Simulation summary

BaLi2Se2 [I4/mmm]
functional: GGA-PBE
elastic stiffness c33: 67.26 GPa
elastic stiffness c44: 16.65 GPa
ν (Hill average): 0.259
isotropic aggregate V_P: 3.871 km/s
transverse wave speed c_T in a polycrystalline solid: 2.207 km/s
elastic-constant Debye temperature T_D: 255.7 K

beta-indium monoselenide
functional: PBE+D3(BJ)
elastic stiffness c33: 36.33 GPa
elastic stiffness c44: 8.27 GPa
ν (Hill average): 0.277

ordered In0.5Ga0.5N [P3m1]
functional: GGA-PBE
elastic stiffness c33: 284.8 GPa
elastic stiffness c44: 59.14 GPa
ν (Hill average): 0.286
calculated Vickers hardness (empirical relation): 10.49 GPa
isotropic aggregate V_P: 6.038 km/s
transverse wave speed c_T in a polycrystalline solid: 3.308 km/s

WN (tungsten mononitride) [P63mc]
functional: GGA-PBEsol
elastic stiffness c33: 706.5 GPa
elastic stiffness c44: 59.50 GPa
ν (Hill average): 0.390
isotropic aggregate V_P: 5.479 km/s
transverse wave speed c_T in a polycrystalline solid: 2.329 km/s
elastic-constant Debye temperature T_D: 346.3 K

YIn2N3 [P-3m1], cell parameters taken from YSc2N3
functional: GGA-PBE
elastic stiffness c33: 374.0 GPa
elastic stiffness c44: 95.28 GPa
ν (Hill average): 0.285
isotropic aggregate V_P: 6.820 km/s
transverse wave speed c_T in a polycrystalline solid: 3.738 km/s
elastic-constant Debye temperature T_D: 533.5 K

TaN (tantalum nitride) [P63/mmc]
functional: GGA-PBE
elastic stiffness c33: 635.1 GPa
elastic stiffness c44: 209.9 GPa
ν (Hill average): 0.237
isotropic aggregate V_P: 6.436 km/s
transverse wave speed c_T in a polycrystalline solid: 3.779 km/s
elastic-constant Debye temperature T_D: 565.3 K

GeSnO2 [P4mm]
functional: rev-vdW-DF2
elastic stiffness c33: 40.35 GPa
elastic stiffness c44: 26.75 GPa
ν (Hill average): 0.272

WSSe [P-3m1]
functional: optB88-vdW
elastic stiffness c33: 49.09 GPa
elastic stiffness c44: 12.96 GPa
ν (Hill average): 0.228

2H-tin disulfide [P-3m1]
functional: DFT-LDA
elastic stiffness c33: 39.19 GPa
elastic stiffness c44: 16.15 GPa
ν (Hill average): 0.250
observed: C33 = 39 GPa (2H (also labelled 1T), trigonal berndtite, single crystal, 295 K, rho*v_L^2 from time-domain Brillouin scattering velocity)

YAlN2 [P3m1]
functional: GGA-PBE
elastic stiffness c33: 206.3 GPa
elastic stiffness c44: 34.45 GPa
ν (Hill average): 0.352
isotropic aggregate V_P: 6.727 km/s
transverse wave speed c_T in a polycrystalline solid: 3.212 km/s
elastic-constant Debye temperature T_D: 441.6 K

Bi2O2Se (bismuth oxyselenide) [I4/mmm]
functional: GGA-PBE
elastic stiffness c33: 113.9 GPa
elastic stiffness c44: 9.45 GPa

Mg2AsI [R3m]
functional: PBE+D3(BJ)
elastic stiffness c33: 33.24 GPa
elastic stiffness c44: 6.12 GPa
ν (Hill average): 0.334
isotropic aggregate V_P: 3.425 km/s
transverse wave speed c_T in a polycrystalline solid: 1.709 km/s
elastic-constant Debye temperature T_D: 182.4 K

ordered In0.25Ga0.75Te [P3m1]
functional: PBE+D3(BJ)
elastic stiffness c33: 33.14 GPa
elastic stiffness c44: 11.60 GPa
ν (Hill average): 0.240

Sr2GaSbO6 [P4/mmm]
functional: r²SCAN
elastic stiffness c33: 251.1 GPa
elastic stiffness c44: 103.0 GPa
ν (Hill average): 0.234
isotropic aggregate V_P: 6.993 km/s
transverse wave speed c_T in a polycrystalline solid: 4.122 km/s
elastic-constant Debye temperature T_D: 588.0 K

Si3CGe2 [P3m1]
functional: DFT-LDA
elastic stiffness c33: 261.9 GPa
elastic stiffness c44: 62.07 GPa

GaBAsSb [P3m1]
functional: GGA-PBE
elastic stiffness c33: 169.5 GPa
elastic stiffness c44: 39.27 GPa

KNa2AsO4 [I-42m]
functional: GGA-PBEsol
elastic stiffness c33: 41.00 GPa
elastic stiffness c44: 25.13 GPa
ν (Hill average): 0.295
isotropic aggregate V_P: 4.765 km/s
transverse wave speed c_T in a polycrystalline solid: 2.570 km/s
elastic-constant Debye temperature T_D: 346.4 K

ordered In0.75Ga0.25Se [P3m1]
functional: PBEsol+D3
elastic stiffness c33: 44.00 GPa
elastic stiffness c44: 13.33 GPa
ν (Hill average): 0.276

CsScMo2O8 (cesium scandium molybdate) [P-3m1]
functional: r²SCAN
elastic stiffness c33: 26.41 GPa
elastic stiffness c44: 16.82 GPa
ν (Hill average): 0.234
isotropic aggregate V_P: 4.002 km/s
transverse wave speed c_T in a polycrystalline solid: 2.358 km/s
elastic-constant Debye temperature T_D: 287.3 K

beta-GaS [P63/mmc]
functional: PBE+D3(BJ)
elastic stiffness c33: 39.70 GPa
elastic stiffness c44: 9.96 GPa
ν (Hill average): 0.247
observed: C33 = 36.4 GPa (β, neutron scattering), C44 = 8 GPa

rutile TiO2 [P42/mnm]
functional: GGA-PBEsol
elastic stiffness c33: 497.1 GPa
elastic stiffness c44: 119.1 GPa
ν (Hill average): 0.291
observed: C33 = 484 GPa (rutile, single crystal, 293 K), C44 = 123.9 GPa (rutile, single crystal), Poisson's ratio = 0.276 (Hill average of measured elastic constants)

greenockite (cadmium sulfide)
functional: BLYP
elastic stiffness c33: 80.23 GPa
elastic stiffness c44: 14.67 GPa
ν (Hill average): 0.334
isotropic aggregate V_P: 4.006 km/s
transverse wave speed c_T in a polycrystalline solid: 2.000 km/s
elastic-constant Debye temperature T_D: 220.7 K
observed: C33 = 94.1 GPa (hexagonal, single crystal, 298 K), C44 = 14.7 GPa (hexagonal, single crystal, 293 K, ultrasonic), Poisson's ratio = 0.38, longitudinal speed of sound = 4.24 km/s (wurtzite), transverse speed of sound = 1800 m/s, or 1.8 km/s (hexagonal, class 6mm, piezoelectrically stiffened shear mode v4D), Debye temperature = 215 K (wurtzite, calorimetric, low-temperature limit)

ScGaO3 [R32]
functional: GGA-PBEsol
elastic stiffness c33: 286.6 GPa
elastic stiffness c44: 77.18 GPa
ν (Hill average): 0.317
isotropic aggregate V_P: 7.841 km/s
transverse wave speed c_T in a polycrystalline solid: 4.056 km/s
elastic-constant Debye temperature T_D: 613.9 K

W2MoReS8 [P3m1]
functional: GFN1-xTB (tight binding)
remark: doubtful: it relaxed to a cell whose proportions differ from the given one's by over 8%
elastic stiffness c33: 81.66 GPa
elastic stiffness c44: 7.26 GPa
ν (Hill average): 0.325